formula & space group & system & experimental value & method & remark & result \\
\hline
ordered In0.5Ga0.5P & P3m1 & (11-20) facet, t_film = 8.0 Å & In0.5Ga0.5P (phase not stated): band gap 1.83 eV (p-type layer in tandem cell) & PBEsol & - & calculated band-gap energy 1.63 eV \\
Rb4HCl3 & P4/mmm & Se substituting for Cl (site 1 of 2), 1 in 12 & - & PBEsol & doubtful & maximum atom-resolved spin moment 0.214 μ_B \\
hcp Ru & P63/mmc & neutral B interstitial, 36-atom cell & - & PBEsol & - & maximum host-atom displacement 0.120 Å \\
Al3As2P & Cc & - & - & PET-MAD-S 1.6 (machine-learned potential) & - & formation energy from the elements -0.65 eV per atom \\
BrCs3I2 & P4/mmm & - & - & PBEsol & - & formation energy from the elements -1.78 eV per atom \\
Ni-Fe compound NiFe & R-3m & - & Fe0.5Ni0.5 (alloy, Fm-3m): saturation moment per atom 1.65 μB (magnetisation) & PW91 & - & total magnetic moment per atom 1.59 μB per atom \\
Pd-Pt-Zn-Al compound PdPt5ZnAl & I212121 & - & - & PET-OMat-S (machine-learned potential) & - & G_Hill 60.71 GPa; VRH Young's modulus 164.9 GPa; ω_max(Γ) of the simulation cell 231.2 cm⁻¹; energy of mixing ΔE_mix (reference states: Pt6ZnAl and Pd6ZnAl, both in space group P4/mmm) -5.547 meV/atom; isotropic Poisson ratio (VRH) 0.358; longitudinal sound speed in the polycrystalline material 4.115 km/s \\
GeSc2Se2Te2 & Imm2 & (100) facet, t_film = 8.4 Å & - & MACE-MPA-0 (machine-learned potential) & - & γ_surf 0.21 J/m2 \\
AlBNSb & R3m & - & - & PET-OMat-S (machine-learned potential) & - & V/N 14.9 Å³ per atom \\
Cs & - & thin film exposing the (110) face, ca. 8 Å thick & - & WC & - & average DOS within approximately ±0.2 eV of the Fermi level 1.183 states/eV per atom \\
InN & F-43m & (110) surface, 10.7 Å film & - & PET-OMAD-S (machine-learned potential) & - & γ_surf 1.45 J/m2 \\
TaP (tantalum phosphide) & P-6m2 & (11-20) facet, t_film = 8.2 Å & - & PBEsol & doubtful & average DOS within approximately ±0.2 eV of the Fermi level 0.479 states/eV per atom \\
Mn3InC (manganese indium carbide) & Pm-3m & - & - & PET-OMat-S (machine-learned potential) & - & V/N 12.0 Å³ per atom \\
theta-Al2O3 & - & (001) facet, t_film = 10.9 Å & - & LDA & - & IP 6.98 eV \\
AlGaInO6Sc & Cm & - & - & PBE & - & Al–neighbour distance averaged over the 4 closest atoms 1.933 Å; Sc–neighbour distance averaged over the 4 closest atoms 1.973 Å \\
ordered Cd0.5Zn0.5Cl2 & C2/m & - & - & PET-OMAD-S+D3(BJ) (machine-learned potential) & - & softest optical mode frequency at q = 0 (negative if unstable) 58.28 cm⁻¹ \\
GePtSiTi & Pmc21 & (010) facet, t_film = 6.5 Å & - & PBE & - & γ_surf 1.33 J/m2 \\
ordered NiGe0.5Si0.5 & P21 & - & - & SevenNet-0 (machine-learned potential) & - & bulk modulus B 158 GPa \\
Ta2O5 (tantalum oxide) & Pmmn & (010) facet, t_film = 6.6 Å & Ta2O5 (phase not stated): electron affinity 3.3 eV & PBE0@PBE & - & E_vac − E_CBM 2.83 eV \\
PtPd3Ni2Si3 (platinum palladium nickel silicide) & Amm2 & (010) facet, t_film = 15.9 Å & - & PBE & doubtful: it includes the strain energy of another functional's geometry & γ_surf 1.95 J/m2 \\
ordered Sn0.25Ge0.75 & C2/m & (001) facet, 7.1 Å thick hydrogen-passivated film & - & PBEsol & - & calculated lowest direct bandgap 0.961 eV \\
rock-salt LaP & - & (001) facet, t_film = 9.1 Å & - & WC & doubtful: it includes the strain energy of another functional's geometry & γ_surf 0.69 J/m2 \\
Pt-Cu-Al compound PtCuAl3 & P3m1 & (11-20) facet, t_film = 8.5 Å & - & PBE & - & mean nearest-neighbour (NN) spacing 2.499 Å; separation of the film's two opposite outermost atomic planes 6.540 Å; minimum interatomic distance 2.458 Å \\
epsilon-Cu3Sn & Pmmn & (100) surface, 8.5 Å film & - & PBE & - & average DOS within approximately ±0.2 eV of the Fermi level 0.271 states/eV per atom \\
Hf2NbO12Pb4Zr & I4/mmm & - & - & PBE & doubtful: the cell and its end members may not have kept one structure & energy of mixing ΔE_mix (reference states: Pb2HfNbO6 and Pb2HfZrO6, both in space group P4/mmm) -0.068 meV/atom \\
WMoN2 & Pmm2 & V substituting for W, 1 in 8 & - & PBE & - & a-axis lattice constant 2.863 Å; length of lattice vector b 2.856 Å; c 4.974 Å; doped-site bond distance d_avg, averaged over the 6 nearest neighbours 2.156 Å; relative change in volume per atom -1.044 % \\
BiBr3 (bismuth bromide) & C2/m & - & volume 36.37 Å³/atom (diffraction) & r²SCAN+D3(BJ) & - & V/N 35.7 Å³ per atom \\
GeS2Se2Sn & Pm & two-dimensional crystal, 3-layer & - & r²SCAN+rVV10 & doubtful & IP 5.81 eV \\
Hf2S (hafnium sulfide) & P63/mmc & - & - & vdW-DF-cx & doubtful: it includes the strain energy of another functional's geometry & formation energy from the elements -1.19 eV per atom \\
ordered Mg0.5Zn0.5Se & R3m & (11-20) facet, t_film = 4.1 Å & - & HSE06@PBE & - & calculated lowest direct bandgap 3.647 eV \\
Mg6SeTe5 & P-3m1 & (10-10) facet, t_film = 10.7 Å & - & PBEsol & - & E_vac − E_CBM 4.72 eV \\
4H-CSi & - & (10-10) facet, 8.0 Å thick hydrogen-passivated film & - & LDA & - & IP 5.20 eV \\